- ordered In0.5Ga0.5P0.5Sb0.5 [No. 156], (0001) biaxial strain, ε = +2.4%: MACE-MPA-0+D3(BJ) (machine-learned potential) lowest optical phonon at the zone centre (negative if imaginary) 50.51 cm⁻¹
- TiGe2O6 [No. 5], biaxially strained by -3% in the (010) plane, cell otherwise fixed: DFT (PBE) electron effective mass 1.23 m_e
- Ca2AsCl [No. 156], biaxially strained by +3% in the (0001) plane, cell otherwise fixed: PBE+D3 theoretical band gap 2.01 eV
- ordered PbS0.6Se0.4 [No. 166], (0001) biaxial strain, ε = +4.5%: DFT (PBEsol) strain normal to the (0001) plane -5.218 %
- trippkeite (copper(II) metaarsenite): CHGNet 0.3.0 (machine-learned potential) volume 16.2 Å³/atom [measured: volume 14.65 Å³/atom (diffraction)]
- ordered Zr0.25Ti0.75N [No. 65]: DFT-LDA theoretical band gap 0.00 eV
- mercury(II) iodide (HgI2), atomically thin sheet: DFT-LDA (remark: doubtful) hole mass (harmonic mean over directions) 0.817 m_e
- Li5PH2 [No. 123]: PET-OMat-S+D3(BJ) (machine-learned potential) elastic constant C11 77.34 GPa, elastic constant C12 3.15 GPa, elastic constant C13 3.10 GPa, elastic constant C33 24.21 GPa, elastic constant C44 -15.04 GPa
- ZrGeSiO6 [No. 3], at 5 GPa: mBJ electron effective mass 3.89 m_e
- WAl2 [No. 225]: PET-OMat-S (machine-learned potential) lowest optical phonon at the zone centre (negative if imaginary) 254.0 cm⁻¹
- ordered Hf0.2Zr0.4Ti0.4N [No. 160], (0001) biaxial strain, ε = +0.75%: DFT (PBEsol) lattice constant a 3.143 Å, lattice constant c 37.98 Å, density 8.077 g/cm³, mean distance to the nearest neighbour 2.198 Å, shortest distance from N to its first shell of neighbours 2.142 Å, longest distance from N to its first shell of neighbours 2.286 Å
- Ge5Si [No. 44], (001) biaxial strain, ε = +1%: optB88-vdW volume 23.9 Å³/atom
- ordered ScIn0.5Ga0.5O3 [No. 148], R-3 atomic arrangement with 100% mixed pairs: MACE-MPA-0 (machine-learned potential) volume 11.8 Å³/atom
- copper indium ditelluride (CuInTe2) [No. 156]: DFT (PBE) bulk modulus 40 GPa [measured: CuInTe2 (I-42d): bulk modulus 45.4 GPa]
- Na4AuBiS4 [C2/m], -3.6% uniaxial strain along [010], other dimensions held: DFT (PBEsol) mean distance to the nearest neighbour 2.627 Å, shortest distance from Bi to its first shell of neighbours 2.744 Å, longest distance from Bi to its first shell of neighbours 2.744 Å
- ordered Mg0.5Zn0.25Hg0.25S0.25Te0.75 [No. 25], (001) biaxial strain, ε = -0.5%: r2SCAN meta-GGA volume 29.7 Å³/atom